{"formula": "Ga₂SbCl", "sg": "P6̄m2", "xc": "PET-MAD-S 1.6 (machine-learned potential)", "remark": "doubtful: it includes the strain energy of another functional's geometry", "formation energy [eV per atom]": -0.22}
{"formula": "rhombohedral Al₄C₃", "sg": "R3̄m", "case": "uniaxial strain ∥ [11̄00]: +2.4%", "measured": "unstrained Al4C3 (R-3m): band gap = 3.0 eV (approximate value)", "xc": "LDA", "theoretical band gap [eV]": 1.10}
{"formula": "wurtzite BN", "case": "shear strain of +2.25% between the [11̄00] and [112̄0] directions", "measured": "unstrained BN (hexagonal, AA' stacking, P63/mmc): highest zone-centre phonon = 1366 cm⁻¹ (Raman spectroscopy)", "xc": "PET-OMAD-S (machine-learned potential)", "remark": "without LO-TO splitting", "highest zone-center phonon frequency [cm⁻¹]": 1130}
{"formula": "Rb2YTe2F", "sg": "Cmmm", "xc": "PET-MAD-S 1.6 (machine-learned potential)", "lowest optical phonon at the zone centre (negative if imaginary) [cm⁻¹]": -180.6}
{"formula": "TaW₃Ag", "sg": "Cm", "xc": "SevenNet-l3i5 (machine-learned potential)", "volume [Å³ per atom]": 16.8}
{"formula": "B-Ta₂O₅", "measured": "Ta2O5 (Pmmm): volume = 12.73 Å³/atom (diffraction)", "xc": "PET-OMat-S (machine-learned potential)", "volume [Å³ per atom]": 12.4}
{"formula": "MoTi₂N₃", "sg": "P3̄m1", "xc": "PBE", "elastic constant C33 [GPa]": 441.3, "elastic constant C44 [GPa]": 189.0, "Poisson's ratio (Hill average)": 0.288, "longitudinal speed of sound in a polycrystal [km/s]": 8.600, "transverse speed of sound in a polycrystal [km/s]": 4.690, "elastic Debye temperature [K]": 728.8}
{"formula": "Ga₂AlN₃", "sg": "Cmc2₁", "measured": "Ga2AlN3 (alloy, P63mc): band gap = 4.09 eV (film, photoluminescence peak)", "xc": "HSE06@PBE", "theoretical smallest direct gap [eV]": 3.972}
{"formula": "Ga₂NP", "sg": "P3m1", "case": "+1.5% (0001) biaxial strain", "xc": "PBEsol", "energy relative to the unstrained cell [meV/atom]": 4.462, "mean in-plane stress, positive in tension [GPa]": 3.132}
{"formula": "CdSiP₂", "sg": "I4̄2d", "case": "at the lattice parameters of CdGeP₂", "measured": "unstrained CdSiP2 (chalcopyrite, I-42d): smallest direct gap = 2.75 eV (300 K, electroreflectance)", "xc": "HSE06@PBE", "theoretical smallest direct gap [eV]": 2.214}
{"formula": "GaB2N2P", "sg": "Cm", "case": "at 10 GPa", "xc": "rev-vdW-DF2", "mean electron effective mass [electron masses]": 0.82}
{"formula": "Cs2PdI2F4", "sg": "C2/m", "case": "-1% uniaxial strain along [010]", "xc": "PBE", "lattice constant b [Å]": 7.304}
{"formula": "NbVS5", "sg": "Pmn21", "xc": "PBE", "theoretical band gap [eV]": 0.67}
{"formula": "CsCl-type ScAl", "case": "-1.5% (001) biaxial strain", "xc": "MACE-MPA-0 (machine-learned potential)", "energy relative to the unstrained cell [meV/atom]": 3.110, "mean in-plane stress, positive in tension [GPa]": -1.663}
{"formula": "SnSeTe", "case": "two-dimensional crystal", "xc": "PBEsol", "mean distance to the nearest neighbour [Å]": 2.846, "height between the outermost atoms [Å]": 3.997, "lattice constant a [Å]": 3.665, "mean distance from the Sn site to its 6 nearest neighbours [Å]": 2.920}
{"formula": "LiCH₃O₃", "sg": "Pna2₁", "case": "-1% (001) biaxial strain", "xc": "MACE-MPA-0+D3(BJ) (machine-learned potential)", "energy relative to the unstrained cell [meV/atom]": 0.176, "mean in-plane stress, positive in tension [GPa]": -0.285}
{"formula": "Ti₂Mo₉Cu", "sg": "C2/m", "xc": "SevenNet-0 (machine-learned potential)", "lowest optical phonon at the zone centre (negative if imaginary) [cm⁻¹]": 76.33}
{"formula": "PtRh₂Al₃", "sg": "Cmmm", "xc": "r2SCAN", "theoretical band gap [eV]": 0.00}
{"formula": "MnCl₂", "sg": "C2/m", "case": "-2% (001) biaxial strain", "xc": "HSE06", "theoretical band gap [eV]": 4.71}
{"formula": "ordered PbS₀.₅Se₀.₅", "sg": "C2/m", "measured": "PbS0.5Se0.5 (alloy, Fm-3m): band gap = 0.33 eV (300 K)", "xc": "PW91", "theoretical smallest direct gap [eV]": 0.559}
{"formula": "Sc₂AsPO₈", "sg": "I4̄m2", "xc": "r2SCAN", "hole mass (harmonic mean over directions) [m_e]": 3.347}
{"formula": "NaBi", "sg": "P4/mmm", "xc": "PBE", "volume [Å³ per atom]": 29.1}
{"formula": "RuV₃O₈", "sg": "Cmmm", "xc": "PET-OMat-S (machine-learned potential)", "remark": "doubtful: it relaxed to a cell whose proportions differ from the given one's by over 8%", "bulk modulus [GPa]": 224}
{"formula": "ordered ZnS₀.₅Se₀.₅", "sg": "P3m1", "case": "+1.5% (0001) biaxial strain", "xc": "PBEsol", "volume [Å³ per atom]": 21.2}